DFT results

| Formula | Space group | Case | Functional | Remark | VBM depth below vacuum [eV] | measured |
|---|---|---|---|---|---|---|
| PbSe | - | (001) thin film, thickness: approx. 9 Å | MS2 | - | 4.58 | - |
| B4 MgO | - | (11-20) face, d_slab = 5.0 Å | DFT (PBEsol) | - | 5.35 | MgO (Fm-3m): ionisation energy = 9.1 eV (UPS) |
| SbGaSe2Te | C2/m | two-dimensional (2D) nanosheet, layer count 2 | DFT-LDA | - | 5.25 | - |
| tungstenite (WS2) | P6_3/mmc | two-dimensional (2D) nanosheet, layer count 3 | HSE06@PBE | - | 5.41 | WS2 (R3m): ionisation energy = 5.74 eV (film, 1 layer) |
| B2NP | R3m | (11-20) face, d_slab = 7.2 Å | DFT (PBEsol) | - | 5.03 | - |
| BiSbSeTe2 | C2/m | two-dimensional (2D) nanosheet, layer count 2 | PBE+D3 | - | 4.92 | - |
| wurtzite AlAs | P6_3mc | (11-20) face, d_slab = 10.0 Å | r²SCAN+D3(BJ) | - | 5.74 | AlAs (F-43m): ionisation energy = 6 eV |
| Y3LaO6 | P3m1 | (11-20) face, d_slab = 7.4 Å | DFT (PBE) | - | 4.03 | - |
| BiSb3 | R3m | (11-20) face, d_slab = 6.6 Å | DFT (PBE) | - | 4.34 | - |
| SiO2 | Cc | (010) face, d_slab = 4.4 Å | DFT (PBEsol) | - | 8.51 | SiO2 (amorphous): ionisation energy = 9.4 eV |
| BN | P-6m2 | two-dimensional (2D) nanosheet, 1 ML | DFT-LDA | - | 6.09 | - |
| Cu2InAlO4 | P-3m1 | (10-10) surface, 10.8 Å film | DFT (PBE) | - | 4.93 | - |
| W2MoS3Se3 | Cm | sheet, 2 layers | PBE+D3(BJ) | doubtful | 4.89 | - |
| GaTe | - | two-dimensional (2D) nanosheet | hybrid DFT (HSE06) | - | 5.65 | - |
| In2SeS | Pmn21 | (100) surface, 6.1 Å film | HSE06@PBE | - | 5.92 | - |
| hexagonal GaS | - | two-dimensional (2D) nanosheet, layer count 2 | rev-vdW-DF2 | - | 6.14 | GaS (P63/mmc): ionisation energy = 6.5 eV |